Computed values

When the (0001) surface of Co (P63/mmc) is measured, the work function is 5.2 eV (single crystal, (0001) face, angle-resolved photoemission).
Q: What does rSCAN give for the (0001) surface of hcp Co [P63/mmc] (12.1 Å film)?
A: The electron work function is 5.07 eV.

Task: estimate the PET-OMat-S (machine-learned potential) result for S2 Se2 Te1 Zn5 [I-4m2, No. 119].
Answer: E_form -0.68 eV atom⁻¹

Q: What does r²SCAN give for a W-for-Nb substitution (next to 2 C and 4 N) in C1 N4 Nb2 Ti3 [Cm, No. 8] (1 in 6)?
A: The DOS within ~0.4 eV of EF is 0.387 states/eV per atom.

Q: What does PBE+D3 give for orthorhombic Cu2GeSe3?
A: The DOS within ~0.2 eV of EF is 0.149 states/eV per atom.

Task: estimate the DFT-LDA result for a Sn-for-Co substitution in Co1 K1 O2 [Cmme, No. 67] (1 in 8) (remark: doubtful: the moment doesn't fit the electron count, so bands are partly filled on this k-mesh).
Answer: net spin magnetization integrated over the cell 3.529 Bohr magnetons and maximum local spin moment 2.251 Bohr magnetons

Task: estimate the GGA-PBEsol result for the (1 0 0) Ge1 Sc2 Se1 Te3 surface [Imm2, No. 44] (8.6 Å film).
Answer: E_vac − E_CBM 4.25 eV

Task: estimate the HSE03 result for the (001) surface of NaMgAs [P4/nmm] (14.4 Å film).
Answer: E_vac − E_CBM 1.77 eV

Task: estimate the GGA-PBEsol result for the (1 0 0) ordered NiGe0.5Si0.5 surface [P21, No. 4] (4.6 Å film).
Answer: DOS within ~0.2 eV of EF 0.416 states/eV per atom

Task: estimate the r²SCAN result for the (11-20) In2 N1 P1 surface [P3m1, No. 156] (9.7 Å film).
Answer: ionisation energy 5.19 eV

Q: What does WC give for a (10-10)-oriented film of N1 Nb1 (about 10 Å thick)?
A: The DOS within ~0.2 eV of EF is 0.514 states/eV per atom.

In the lab, undoped Si (diamond, Fd-3m) shows a band gap of 1.14 eV.
Q: What does HSE06@PBE give for a neutral O interstitial in Si [I41/amd] (under +1% of biaxial strain in the (001) plane, 32-atom cell)?
A: The calculated largest gap near EF is 1.095 eV and the calculated gap between the highest occupied and lowest unoccupied levels is 1.095 eV.

Task: estimate the GGA-PBEsol result for an Au-for-Pd substitution (11-fold site) in Ge1 Pd6 Si2 [P31m, No. 157] (1 in 18).
Answer: substitution energy 0.76 eV

In the lab, MgZnO2 (alloy, P63mc) shows a band gap of 4.5 eV (film).
Q: What does DFT-LDA give for MgZnO2 [P3m1] (under +3% of biaxial strain in the (0001) plane)?
A: The calculated largest gap near EF is 1.844 eV and the calculated gap between the highest occupied and lowest unoccupied levels is 1.844 eV.

Task: estimate the GGA-PBEsol result for the (0 1 0) O4 Ti1 W1 surface [Cmmm, No. 65] (6.9 Å film).
Answer: ⟨dNN⟩ 1.923 Å, geometric slab thickness excluding atomic radii 6.546 Å and min. internuclear distance 1.850 Å

Task: estimate the PET-OMat-S (machine-learned potential) result for In substituting for Ge (site 1 of 2) in YGe2NbO8 [I-4] (1 in 4).
Answer: substitution energy 1.37 eV

Q: What does GGA-PBEsol give for a neutral O vacancy (next to 5 Mg and 1 Zn) in Mg5 O7 Zn2 [C2/m, No. 12] (56-atom cell, from the pure elements)?
A: The E_f is 5.96 eV.

Task: estimate the GGA-PBE result for Cs2 F6 Zr1 [P-3m1, No. 164] (remark: doubtful: it includes the strain energy of another functional's geometry).
Answer: E_form -3.42 eV atom⁻¹

Q: What does DFT-LDA give for a neutral H interstitial in Bi3As5 [R3m] (32-atom cell, Bi-rich) (remark: doubtful: it includes the strain energy of another functional's geometry)?
A: The E_f is 0.52 eV.

Task: estimate the GGA-PBEsol result for zincblende AlP [F-43m, No. 216] (remark: doubtful).
Answer: elastic modulus C11 128.2 GPa, elastic modulus C12 66.43 GPa, Poisson's ratio (Voigt–Reuss–Hill average) 0.276 and speed of sound (longitudinal, polycrystalline) 7.939 km s⁻¹

Q: What does AM05 give for LiBiO3 [R-3]?
A: The harmonic average of the effective mass of holes over crystal directions is 3.589 mₑ.

Q: What does GGA-PBEsol give for a Zr-for-vanadium substitution in Ge1 Hf2 Si1 V2 [P4mm, No. 99] (1 in 8)?
A: The DOS within ~0.4 eV of EF is 0.495 states/eV per atom.

Q: What does MACE-MPA-0 (machine-learned potential) give for the (10-10) surface of MgAl [R-3m] (5.3 Å film)?
A: The γ_surf is 0.71 J m⁻².

Task: estimate the GGA-PBEsol result for a Zn-for-Ag substitution in rocksalt AgCl (1 in 16) (remark: doubtful: it includes the strain energy of another functional's geometry).
Answer: substitution energy 0.05 eV

Q: What does r²SCAN give for a P-for-B substitution in AlB2-type VB2 (1 in 16)?
A: The lattice parameter a is 3.029 Å, the unit-cell edge length c is 3.053 Å, the average nearest-neighbor distance at the 3-coordinate dopant site is 1.861 Å and the lattice volume change on a per-atom basis is 4.099 %.